Computed values

Crystal & Symmetry & Case & Method & Remark & Result & observed \\
\hline
Ca$_{3}$S$_{2}$Se & No. 164 & -2.4% (10-10) biaxial strain & GGA-PBEsol & - & theoretical smallest direct gap 2.546 eV & - \\
As$_{2}$BaMgSr & No. 36 & under 0.5 GPa pressure & HSE & - & theoretical smallest direct gap 1.723 eV & - \\
Ag$_{2}$PdS$_{2}$ & No. 36 & - & r²SCAN & - & theoretical smallest direct gap 0.620 eV & - \\
ordered Si$_{0.5}$Ge$_{0.125}$Sn$_{0.375}$ & No. 8 & - & HSE & doubtful & theoretical smallest direct gap 0.303 eV & - \\
CH$_{2}$ClF & No. 4 & - & r²SCAN & - & theoretical smallest direct gap 6.825 eV & - \\
AlGa$_{4}$InP$_{6}$ & No. 156 & - & HSE & - & theoretical smallest direct gap 2.129 eV; hole conductivity effective mass (directional harmonic mean) 0.328 m0; G$_{VRH}$ 51.02 GPa; E$_{Hill}$ 127.3 GPa; C11 159.4 GPa; C12 49.18 GPa & - \\
scheelite-type GeO$_{4}$Zr & - & - & optB88-vdW & - & theoretical smallest direct gap 4.157 eV & - \\
BaBiCdH & No. 156 & at the lattice parameters of BaMgBiH & DD-RSH-CAM & - & theoretical smallest direct gap 0.984 eV & - \\
Cd$_{4}$Mg$_{2}$S$_{3}$Se$_{3}$ & No. 156 & under 4.5 GPa pressure & HSE & - & theoretical smallest direct gap 2.225 eV & - \\
Ga$_{2}$InSb$_{3}$ & No. 21 & - & MN12-SX & doubtful: the gap is so narrow that the bands may be crossed or inverted & theoretical smallest direct gap 0.131 eV & - \\
Al$_{2}$AuCuSe$_{4}$ & No. 82 & +3.38% shear, axes [100] and [001] & GGA-PBEsol & - & theoretical smallest direct gap 0.560 eV & - \\
Pb$_{5}$SrTe$_{6}$ & No. 12 & (010)-plane biaxial strain: +4.5%, cell clamped out of plane & DD-RSH-CAM & - & theoretical smallest direct gap 1.491 eV & - \\
MgS$_{4}$TeZn$_{4}$ & No. 160 & at the lattice parameters of CdZn$_{4}$S$_{4}$Te & HSEsol+SOC & - & theoretical smallest direct gap 0.743 eV & - \\
NaPSr & No. 216 & - & HSE & - & theoretical smallest direct gap 2.533 eV & - \\
In3AlSe6 & R3 & - & HSE12s+SOC & - & theoretical smallest direct gap 0.751 eV & - \\
ordered Sn$_{0.5}$Si$_{0.125}$Ge$_{0.375}$ & No. 8 & +0.5% [001] uniaxial strain & r2SCANh & - & theoretical smallest direct gap 0.204 eV & - \\
AsCl$_{3}$FRb & No. 1 & -3% (001) biaxial strain & HSE & - & theoretical smallest direct gap 4.883 eV & - \\
CuSiAsS & R3m & - & HSE & - & theoretical smallest direct gap 1.278 eV & - \\
Mg$_{5}$O$_{6}$Zn & No. 187 & under 8 GPa pressure & PBEsol0 & - & theoretical smallest direct gap 5.513 eV & - \\
Ag$_{2}$CaGeS$_{4}$ & No. 23 & - & DD-r2SCANH & - & theoretical smallest direct gap 1.887 eV & - \\
Ag$_{2}$CsRb$_{3}$Te$_{4}$Tl$_{2}$ & No. 6 & at the lattice parameters of CsRb$_{3}$Tl$_{2}$In$_{2}$Te$_{4}$ & PBE0-1/3 & - & theoretical smallest direct gap 2.981 eV & - \\
NOS$_{2}$ & No. 2 & under 8 GPa pressure & DD-r2SCANH & - & theoretical smallest direct gap 3.356 eV & - \\
Mg$_{3}$S$_{4}$Sr & No. 123 & - & HSE & - & theoretical smallest direct gap 3.262 eV & - \\
cubic AsB & - & +1% [001] uniaxial strain & HSE & - & theoretical smallest direct gap 4.051 eV & unstrained AsB (zinc blende, F-43m): smallest direct gap 4.12 eV (300 K, spectroscopic ellipsometry) \\